First-principles data

intermetallic Y₂AgAl₇ [P4̄m2]
functional: DFT-r2SCAN
volume: 19.6 Å³ per atom

intermetallic HgSnBi₂ [I4̄2d]
functional: PET-OMat-S (machine-learned potential)
remark: without LO-TO splitting
top optical phonon: 141 cm⁻¹

Hg₈SeTe₇ [P4̄2m]
functional: DFT-PBEsol
volume: 33.8 Å³ per atom

NaAgAl2S2Te2 [C2]
functional: DFT-r2SCAN
lattice constant a: 8.696 Å
lattice constant b: 10.58 Å
lattice constant c: 6.067 Å
density: 3.983 g/cm³
mean distance to the nearest neighbour: 2.467 Å
β of the conventional cell: 131.1 °

Sr₃Ca₃GeO₈ [C2/m], +1.5% biaxial strain in the (001) plane
functional: DFT-r2SCAN
lowest optical phonon at the zone centre (negative if imaginary): 71.76 cm⁻¹
mean electronic relative permittivity: 3.404
long-wavelength refractive index (mean over directions): 1.845

intermetallic NbCo₂Zn [Fm3̄m], +2.4% biaxial strain in the (001) plane
functional: optB88-vdW
density of states within about 0.2 eV of the Fermi level: 0.774 states/eV per atom
mean Fermi velocity: 2.219 10⁵ m/s
spin polarisation near the Fermi level: 25.53 %
largest spin moment on one atom: 0.422 μB

intermetallic Ti₂Ni [I4/mmm], -1.2% biaxial strain in the (001) plane
functional: EAM (force field)
volume: 15.3 Å³ per atom
expt.: unstrained Ti2Ni (Fd-3m): volume 14.94 Å³/atom (diffraction)

silver niobium boride (AgNb₂B₆) [P6/mmm]
functional: DFT-PBEsol
density of states within about 0.2 eV of the Fermi level: 0.330 states/eV per atom
shear modulus (Hill average): 142.4 GPa
Young's modulus (Hill average): 360.8 GPa
elastic constant C11: 511.7 GPa
elastic constant C12: 145.8 GPa
elastic constant C13: 153.6 GPa

ScSbSeTe₂ [C2/m]
functional: BEEF-vdW
calculated smallest direct gap: 1.041 eV

Zr₂CN [I4₁/amd]
functional: DFT-r2SCAN
density of states within about 0.2 eV of the Fermi level: 0.227 states/eV per atom

Ag₂TiSTe₂ [Cmc2₁]
functional: DFT-r2SCAN
remark: doubtful: a reported test of magnetic order or of stability may not show what is said of it
volume: 24.1 Å³ per atom

sodium bismuth hafnium oxide (NaBiHf₂O₆) [R3]
functional: DFT-PBEsol
remark: without LO-TO splitting
top optical phonon: 782 cm⁻¹

intermetallic Co₄Ti₃Al [Im3̄m]
functional: PET-OMat-S (machine-learned potential)
lowest optical phonon at the zone centre (negative if imaginary): 155.4 cm⁻¹

In3P2Sb [I-4m2]
functional: PET-OMat-S (machine-learned potential)
elastic constant C44: 31.75 GPa
Poisson's ratio (Hill average): 0.288
Vickers hardness (empirical estimate): 3.620 GPa
longitudinal speed of sound in a polycrystal: 4.035 km/s
transverse speed of sound in a polycrystal: 2.203 km/s
elastic Debye temperature: 236.5 K

In₄BAs₅ [R3m]
functional: DFT-PBEsol
energy of formation: 0.05 eV per atom

BaCaS₂O₈ [R3̄]
functional: DFT-r2SCAN
hole mass (harmonic mean over directions): 2.471 m_e

titanium molybdenum selenide (TiMoSe₄) [P6̄m2]
functional: BEEF-vdW
density of states within about 0.2 eV of the Fermi level: 0.243 states/eV per atom

barium phosphide (Ba₂P) [I4/mmm]
functional: DFT-PBEsol
energy of formation: -0.81 eV per atom

Sc3GaN4 [Cmmm]
functional: DFT-r2SCAN
bulk modulus: 213 GPa

In₃Ga₂P₄As [Imm2], -1% biaxial strain in the (001) plane
functional: DFT-HSE06
lowest optical phonon at the zone centre (negative if imaginary): 53.75 cm⁻¹

Ti₄Ru₄C₃N [I4mm]
functional: DFT-HSE06
calculated band gap: 0.00 eV

GeCu2O4 [Fddd], +2% biaxial strain in the (110) plane
functional: DFT-HSE06
strain normal to the (110) plane: -1.494 %

Pb6Se3TeS2 [C2/m]
functional: DFT-PBEsol
energy of formation: -0.50 eV per atom

Ta₆Te₃S [Amm2]
functional: DFT-r2SCAN
remark: doubtful
density of states within about 0.2 eV of the Fermi level: 0.578 states/eV per atom

Al₃As₂Sb [P3m1]
functional: DFT-HSE06
calculated smallest direct gap: 1.075 eV

intermetallic HfTiMo₆ [Cmmm]
functional: MACE-MPA-0 (machine-learned potential)
lowest optical phonon at the zone centre (negative if imaginary): 136.9 cm⁻¹

intermetallic Eu₁₀MgCd [I4/mmm]
functional: MACE-MPA-0 (machine-learned potential)
remark: without LO-TO splitting
top optical phonon: 162 cm⁻¹

scandium gallium aluminum nitride (ScGaAl₂N₄) [Cm], -3% uniaxial strain along [001], other dimensions held
functional: DFT-r2SCAN
energy relative to the unstrained cell: 10.51 meV/atom
uniaxial stress, positive in tension: -9.425 GPa

TiPtHg [P4/nmm]
functional: HISS
calculated band gap: 0.00 eV

MgHg₃SeTe₃ [R3m], +1.6% biaxial strain in the (0001) plane
functional: PET-OMat-S (machine-learned potential)
energy relative to the unstrained cell: 3.529 meV/atom
mean in-plane stress, positive in tension: 1.006 GPa

Sc₄B₂SbTe [P6̄m2], on the lattice of Sc4C2SbTe
functional: vdW-DF2
density of states within about 0.2 eV of the Fermi level: 0.952 states/eV per atom

Ag₂CdGeSeTe₃ [Cm], +2% uniaxial strain along [100], other dimensions held
functional: DFT-r2SCAN
energy relative to the unstrained cell: 2.473 meV/atom
uniaxial stress, positive in tension: 1.270 GPa